First-principles data

According to DFT-HSE06, Ag₅PdAl₉ in R3 has a DOS near EF (about ±0.4 eV) of 0.235 states/eV per atom and an enthalpy of mixing ΔH_mix from the P-3m1 end members Ag₂Al₃ and Pd₂Al₃ of -14.25 meV per atom.

According to DFT-r2SCAN, a neutral Zr-on-Nb antisite in Zr2Nb in P4/nmm (24-atom cell, Nb-rich) has a formation energy of 0.21 eV.

At the DFT (LDA) level, the (001) surface of BaCuSn₂ in Cmcm (4.6 Å film) shows a DOS near EF (about ±0.2 eV) of 0.698 states/eV per atom.

At the DFT-r2SCAN level, the (010) surface of Pd3CuZn in Cmcm (8.3 Å film) (remark: doubtful) shows a work function of 4.83 eV.

At the HSE12s+SOC level, SrCuO2 in Cmmm shows a DOS near EF (about ±0.4 eV) of 0.148 states/eV per atom.

At the DFT-r2SCAN level, VWO₄ in I4₁md shows a ρ of 7.903 g/cm3, a mean nearest-neighbour distance of 1.930 angstrom, a cell length a of 6.691 angstrom, a unit cell dimension c of 5.609 angstrom, a mean V–neighbor distance (6 nearest neighbors) of 1.969 angstrom and a mean W–neighbor distance (6 nearest neighbors) of 1.986 angstrom.

At the DFT-PBEsol level, a neutral Sn-on-Se antisite in a sheet of InSnSe3 (30-atom cell, from the pure elements) shows a formation energy of 0.57 eV.

According to DFT (LDA), Co substituting for Si in Nb5Si3 in P63/mcm (1 in 12) has a DOS near EF (about ±0.4 eV) of 0.726 states/eV per atom.

At the DFT-PBEsol level, a Sn dopant on a P site in BaNi₂P₂O₈ in R-3 (1 in 8) (remark: not the ground state) shows a largest on-site spin moment of 1.570 Bohr magnetons.

According to DFT-HSE06, the (11-20) surface of Ga₄BP₄Sb in R3m (3.8 Å film) (remark: doubtful: it includes the strain energy of another functional's geometry) has a surface energy σ of 0.35 J/m2.

According to DFT-HSE06, the (010) surface of Pb3Zn2S5 in C2/m (4.1 Å film) has a surface energy σ of 0.16 J/m2.

At the DFT (LDA) level, a neutral As self-interstitial in La₆P₃As₂Bi in P-1 (36-atom cell) shows a calculated E_gap (HOMO-LUMO) of 0.000 eV.

According to HSE06+D3, a two-dimensional (2D) nanosheet of CeH₂P₂O₆ in P-3m1 (3 layers) has an electron affinity χ of 4.39 eV.

According to DFT (LDA), MgSc₃Ru₂ in P4/mmm (remark: doubtful) has a DOS near EF (about ±0.2 eV) of 0.641 states/eV per atom.

According to DFT-PBEsol, a Mo dopant on a Fe site in Co₂FeAl in Fm-3m (1 in 8) has a DOS near EF (about ±0.4 eV) of 0.573 states/eV per atom, a spin polarisation near the Fermi level of -14.42 %, a net magnetic moment of the simulation cell (spin only) of 37.24 Bohr magnetons and a largest on-site spin moment of 2.770 Bohr magnetons.

At the DFT-PBEsol level, neutral O at an interstitial site in KRhTe₂ in R-3m (28-atom cell, from the pure elements) shows a formation energy of -1.88 eV.

According to DFT-PBEsol, Sn substituting for Pb (site 1 of 4) in Pb7Se2Te5 in P-1 (1 in 14) has an energy of substitution of 0.19 eV.

According to DFT-r2SCAN, a neutral Pd vacancy (site 2 of 3) in Nb2RuPd5 in Pbam (32-atom cell, from the pure elements) has a formation energy of 2.10 eV.

According to DFT-r2SCAN, the (10-10) surface of Sc₂Rh₃Ga in P-3m1 (11.4 Å film) has a DOS near EF (about ±0.2 eV) of 0.434 states/eV per atom.

According to DFT-HSE06, a neutral vacant Ti site (site 2 of 2) in ordered Zr₀.₅Ti₁.₅N in Amm2 (24-atom cell, from the pure elements) (remark: doubtful: it includes the strain energy of another functional's geometry) has a formation energy of 4.19 eV.

According to MS-PBEl, K₃NbO₂S₂ in Fmm2 (remark: doubtful: it includes the strain energy of another functional's geometry) has an enthalpy of formation of -1.78 eV atom⁻¹.

According to DFT-PBEsol, the (010) surface of CrCoP in Pnma (3.5 Å film) has a surface energy σ of 2.72 J/m2.

According to r²SCAN+D3(BJ)-ATM, a neutral Zn vacancy in ZnN6 in P1 (28-atom cell) has a net magnetic moment of the simulation cell (spin only) of 2 Bohr magnetons and a largest on-site spin moment of 0.160 Bohr magnetons.

At the PET-MAD-S 1.6+D3(BJ) (machine-learned potential) level, ZrMo₂O₈ in C2/m shows a V/N of 14.6 Å³/atom. Measurements on ZrMo2O8 (C2/c) find a volume of 13.00 Å³/atom (diffraction).

At the DFT-r2SCAN level, the (110) surface of CeSi₂ in I4₁/amd (5.7 Å film) shows a mean nearest-neighbour distance of 2.563 angstrom, a slab thickness between the outermost nuclei of 4.233 angstrom and a min. internuclear distance of 2.304 angstrom.

At the SOGGA level, the (110) surface of InSnI₃ in C2/m (4.3 Å film) (remark: doubtful: it includes the strain energy of another functional's geometry) shows a surface energy σ of 0.12 J/m2.

According to DFT (LDA), a Pb dopant on a Mo site in Mo₂Cr₃Fe in R-3m (1 in 8) has a DOS near EF (about ±0.4 eV) of 1.313 states/eV per atom and a spin polarisation near the Fermi level of -0.59 %.

At the DFT-HSE06 level, Fr₂NaAlCl₆ in Fm-3m shows a calculated smallest direct gap of 5.386 eV.

At the DFT-HSE06 level, Ag substituting for Au (next to 8 Au and 4 Mo) in MoNiAu2 in P4mm (1 in 16) (remark: doubtful: the cells may differ in a second way, such as a distortion that only some of them made, so their differences needn't come from the stated change) shows a DOS near EF (about ±0.4 eV) of 0.449 states/eV per atom.

At the DFT-PBEsol level, an In dopant on a Zn site in Ba₃Sr₃AgZn₂ in P31m (1 in 6) shows a DOS near EF (about ±0.4 eV) of 1.171 states/eV per atom.

At the HSE03 level, a neutral vacant Fe site in Nb₆FeRh in Pm-3 (32-atom cell) shows a DOS near EF (about ±0.4 eV) of 0.665 states/eV per atom.

According to DFT-HSE06, a Cu dopant on a Si site in pyrochlore-type In₂Si₂O₇ (1 in 8) has a calculated E_gap (HOMO-LUMO) of 1.351 eV, a net magnetic moment of the simulation cell (spin only) of 1 Bohr magnetons and a largest on-site spin moment of 0.537 Bohr magnetons.